Simulation summary

Br3 Cl3 Ge2 Pb1 in P1; optB86b-vdW; volume 29.4 Å³/atom
Si3 Ti1 Y1 in P6_3/mmc; r²SCAN; volume 18.1 Å³/atom
LiBrO3·H2O in P1; rev-vdW-DF2; volume 11.7 Å³/atom
B6 La1 Tc1 V1 in Imm2; r²SCAN; volume 10.2 Å³/atom
Cd1 Li2 Pd1 in Fm-3m; r²SCAN; volume 14.9 Å³/atom
Gd1 Li1 S2 in R-3m; r²SCAN; volume 20.9 Å³/atom
BiSe2 in C2/m; r2SCAN+rVV10; volume 29.0 Å³/atom
F12 H1 Ir2 Na5 in C2, without spin polarization; r²SCAN; volume 13.1 Å³/atom
Bi1 Br1 O2 Sr1 in Cmcm; HSE; volume 21.4 Å³/atom [experiment: volume 20.88 Å³/atom (diffraction)]
YNiSi in P63/mmc; r²SCAN; volume 18.2 Å³/atom
KVO3·H2O in P1; r2SCAN+rVV10; volume 12.1 Å³/atom
β-GaO(OH); r2SCAN+rVV10; volume 7.8 Å³/atom [experiment: GaO(OH) (Pnma): volume 8.19 Å³/atom (diffraction)]
alpha-ZrNCl in Pmmn; r²SCAN; volume 20.6 Å³/atom [experiment: ZrNCl (R-3m): volume 17.29 Å³/atom (diffraction)]
Bi1 Hf2 S1 in P-6m2; r²SCAN; volume 20.5 Å³/atom
Ag1 I1 in Cmcm; r2SCAN+rVV10; volume 30.5 Å³/atom [experiment: Ag1 I1 (P6mm): volume 34.45 Å³/atom (diffraction)]
C2 Ta2 Zr1 in R-3m; GGA-PBEsol; volume 13.2 Å³/atom
Mo1 S1 Se1 in P3m1; vdW-DF3-opt2; volume 18.9 Å³/atom
In1 Pd3 S2 Tl1 in R-3m; r²SCAN; volume 19.6 Å³/atom
Br5 Cl3 Ta1 Tl1 in P1; r2SCAN+rVV10; volume 29.1 Å³/atom
Cr2 Cs2 O7 in Cm; r²SCAN; volume 19.6 Å³/atom
Ag1 Cd1 P2 Sc1 in P3m1; r2SCAN+rVV10; volume 19.1 Å³/atom
full-Heusler Ru2VSi; GGA-PBEsol; volume 12.7 Å³/atom
Ca2 N3 V1 in C2/c; r²SCAN; volume 14.0 Å³/atom [experiment: volume 14.09 Å³/atom (293 K, diffraction)]
K2AgAsCl6 in Fm-3m; HSE; volume 27.7 Å³/atom
Ge1 Tb2 Te1 in R-3m; r2SCAN+rVV10; volume 27.5 Å³/atom
F6 Ge1 Zr1 in R3; r²SCAN; volume 16.9 Å³/atom
Cd1 F3 Na1 in R3c; r²SCAN; volume 14.2 Å³/atom
Ag1 P2 Sb1 Se6 in P2_1; r²SCAN; volume 26.0 Å³/atom
BaCu2O2 in C2/m; r²SCAN; volume 17.9 Å³/atom [experiment: BaCu2O2 (I41/amd): volume 16.48 Å³/atom (diffraction)]
Ba2 Nb1 O6 Y1 in Fm-3m; HSE; volume 15.0 Å³/atom [experiment: volume 14.99 Å³/atom (diffraction)]
LuPt2In in Fm-3m; GGA-PBEsol; volume 18.2 Å³/atom
Ba1 Bi2 Sb2 Sn2 in R-3m; r2SCAN+rVV10; volume 34.4 Å³/atom